Formula, Symmetry, Case, Functional, Remark, Result, measured
rhombohedral TlLiKSb, R3m, -, HSE06 hybrid DFT, -, calculated min. direct gap 1.321 eV; harmonic average of the effective mass of holes over crystal directions 0.399 m0, -
inverse Heusler Ti2FeGa, F-43m, +2.4% uniaxial strain along [111], TM, -, average volume per atom 13.8 Å3/atom, -
tetragonal CoMn4Hf5, P4/mmm, fixed Hf5Ru4Co cell, DFT-LDA, -, density of electronic states g(E) within roughly 0.2 eV on either side of the Fermi level 1.068 states/eV per atom; spin polarization around the Fermi energy -53.60 %; maximum local spin moment 1.008 μB, -
tetragonal Hf5Te4, I4/m, under biaxial strain of +1% in the (001) plane, MS0, -, density of electronic states g(E) within roughly 0.2 eV on either side of the Fermi level 0.516 states/eV per atom, -
chalcopyrite ZnSiAs2, -, -, DFT (PBEsol), -, average volume per atom 21.4 Å3/atom, -
monoclinic Ti2Zr2Ge3, C2/m, -, r2SCAN meta-GGA, -, density of electronic states g(E) within roughly 0.2 eV on either side of the Fermi level 0.593 states/eV per atom, -
trigonal CdTe, P-3m1, -, r2SCAN+D3(BJ), -, harmonic average of the effective mass of holes over crystal directions 0.643 m0; shear modulus (VRH average) 9.90 GPa; Young's modulus (Voigt–Reuss–Hill average) 25.92 GPa; single-crystal elastic constant C11 52.63 GPa; single-crystal elastic constant C12 22.75 GPa, "CdTe (F-43m): hole mass 0.72 mₑ (of the heavy hole), shear modulus 14 GPa (polycrystal, 298 K); CdTe (zincblende, F-43m): Young's modulus 37 GPa"
tetragonal RuSrBa2S6, I4/m, -, r2SCAN meta-GGA, -, E_form -1.39 eV atom⁻¹, -
tetragonal Ag3Ti2, I4/mmm, -, rMS-RPBEl, -, net magnetic moment μ 0.44 μB/atom, -
rhombohedral Ti5Zr2C3N4, R3m, -, r2SCAN meta-GGA, -, length of lattice vector a 3.111 Å; c-axis lattice parameter 53.10 Å; theoretical density 5.751 g/cm^3; mean nearest-neighbour distance 2.170 Å; distance from zirconium to the closest atom in its first coordination shell 2.245 Å; longest Zr–X distance (X = first-shell neighbor) 2.315 Å, -
trigonal SiSb4Te7, P-3m1, -, rev-vdW-DF2, -, bulk modulus B_0 36 GPa, -
monoclinic B6P5Sb, Cm, -, PET-OMAD-S (machine-learned potential), -, θ_D from elastic constants 780.9 K, -
tetragonal Pd6TaSb, P4/mmm, -, DFT (PBEsol), without LO-TO splitting, highest phonon wavenumber at q = 0 (without LO–TO splitting) 213 cm^-1, -
ScWN3, Pmc21, -, SG4, -, optical absorption threshold at 10 per micron 2.304 eV; reflectivity at 589 nm 37.66 %; n at 589 nm 4.165; k (589 nm) 0.213; n at 193 nm 1.887; k (193 nm) 2.146, -
rhombohedral W2Ca6N6O, R-3, 3 GPa, AM05, -, harmonic average of the effective mass of holes over crystal directions 0.861 m0, -
trigonal Si3C2Sn, P3m1, 8 GPa, r2SCAN+SOC, -, average volume per atom 14.4 Å3/atom, -
orthorhombic AuSi2, Pbca, +4.5% [100]/[001] shear strain, DFT-LDA, -, calculated bandgap 0.00 eV, -
monoclinic B2ClBr5, Pm, -, MGGAC, -, electron effective mass 2.74 m0, -
PtTi, P213, on the lattice of PtAl, PET-OMat-S (machine-learned potential), -, bulk modulus B_0 257 GPa, -
monoclinic Fe2BaP4O14, C2/c, -, DFT (PBEsol), not the ground state, net magnetic moment μ 0.48 μB/atom, -
PN2Cl5, P1, -, HSE06+D3, doubtful, electron effective mass 2.64 m0, -
orthorhombic Sn6Mn, Cmcm, -, DFT (PBEsol), -, average volume per atom 24.2 Å3/atom, -
rhombohedral SnSe2, R-3m, -, vdW-DF-cx, -, bulk modulus B_0 30 GPa, -
Ba2PtNiSb2, P-6m2, -, PBEsol+DMFT, -, highest long-lived on-site d-electron moment in the paramagnetic (PM) phase 0.526 μB; largest unscreened (instantaneous) d-shell local moment 0.997 μB; mass enhancement factor 2.220, -
tetragonal PtRh2Zr3, P4/mmm, -, DFT (PBEsol), without LO-TO splitting, highest phonon wavenumber at q = 0 (without LO–TO splitting) 192 cm^-1, -
rhombohedral Pb3GeSi10, R3m, fixed Sn3GeSi10 cell, r2SCAN meta-GGA, -, calculated bandgap 0.00 eV, -
Nb5Te2, I4/mmm, -, r2SCAN+D3(BJ), -, E_form -0.28 eV atom⁻¹, -
BaSrCa4P2Sb2, I4mm, -, AK13, -, calculated bandgap 2.79 eV, -
tetragonal CoLaAs, I4_1md, fixed LaPtAs cell, DFT (PBEsol), -, density of electronic states g(E) within roughly 0.2 eV on either side of the Fermi level 1.034 states/eV per atom; spin polarization around the Fermi energy -34.59 %; shear modulus (VRH average) 29.23 GPa; Young's modulus (Voigt–Reuss–Hill average) 74.29 GPa; single-crystal elastic constant C11 88.93 GPa; single-crystal elastic constant C12 27.62 GPa, -
tetragonal SnMg2SiN4, I-4, -, MACE-MPA-0+D3(BJ) (machine-learned potential), without LO-TO splitting, highest phonon wavenumber at q = 0 (without LO–TO splitting) 720 cm^-1, -
monoclinic ZnBr3, C2, -, vdW-DF2, doubtful: it relaxed to a cell whose proportions differ from the given one's by over 8%, lowest Γ-point phonon frequency excluding acoustic modes (imaginary reported as negative) 42.66 cm^-1, -
EuNi2In2, C2/m, -, HSE06 hybrid DFT, -, lowest Γ-point phonon frequency excluding acoustic modes (imaginary reported as negative) 73.35 cm^-1, -